1. Al<sub>3</sub>InBP<sub>5</sub> in R3m: HSE calculated direct band gap 1.080 eV, 50th-percentile optical transition energy 5.680 eV
2. Cu<sub>2</sub>SrO<sub>2</sub> in I4<sub>1</sub>/amd: DFT-LDA calculated direct band gap 1.812 eV; vs observed: band gap = 3.3 eV (tetragonal, direct)
3. AlGaO3 in C2/c, -1.6% biaxial strain in the (001) plane: HSE calculated direct band gap 5.204 eV; vs observed: AlGaO3 (alloy, R-3c): band gap = 6.45 eV (film, XPS energy-loss onset)
4. rhombohedral perovskite lanthanum aluminate: TPSS calculated direct band gap 4.033 eV; vs observed: band gap = 5.6 eV (perovskite)
5. AgKC<sub>2</sub> in P4<sub>2</sub>/mmc: mBJ calculated direct band gap 3.480 eV
6. ZnBa<sub>3</sub>P<sub>2</sub>O in P4/mmm, pressure: 4.5 GPa: GW (G0W0 from r2SCAN) calculated direct band gap 1.111 eV
7. Bi<sub>2</sub>TeO<sub>6</sub> in Cmce, pressure: 9 GPa: HSE calculated direct band gap 3.076 eV, 50th-percentile optical transition energy 8.619 eV
8. Mg<sub>2</sub>SbAs<sub>3</sub> in Cmc2<sub>1</sub>, pressure: 0.5 GPa: M08-HX calculated direct band gap 3.566 eV
9. CH<sub>5</sub>NO<sub>2</sub> in Pc, pressure: 4 GPa: HSE06+D3 calculated direct band gap 6.048 eV
10. MgGa2HfO6 in R3, +3% uniaxial strain along [0001]: GGA-PBEsol calculated direct band gap 3.394 eV
11. VZnAgO<sub>4</sub> in I-4: r2SCAN50 calculated direct band gap 7.573 eV
12. Al<sub>5</sub>B<sub>2</sub>P<sub>2</sub>As<sub>5</sub> in R3m, +1% isotropic strain within the (0001) plane: HSE calculated direct band gap 1.064 eV
13. Sn<sub>3</sub>HfO<sub>8</sub> in Cmmm, -2.25% isotropic strain within the (100) plane: DFT-LDA calculated direct band gap 2.129 eV
14. Mo<sub>2</sub>SSe<sub>2</sub>Te in P3m1, biaxially strained by +3% in the (0001) plane, cell otherwise fixed: optB88-vdW (remark: doubtful: the gap is so narrow that the bands may be crossed or inverted) calculated direct band gap 0.409 eV
15. strontium peroxide in C2/c: vdW-DF-cx calculated direct band gap 3.126 eV
16. Al<sub>3</sub>B<sub>4</sub>P<sub>5</sub>As<sub>2</sub> in Imm2, +0.75% isotropic strain within the (010) plane: HSE calculated direct band gap 0.723 eV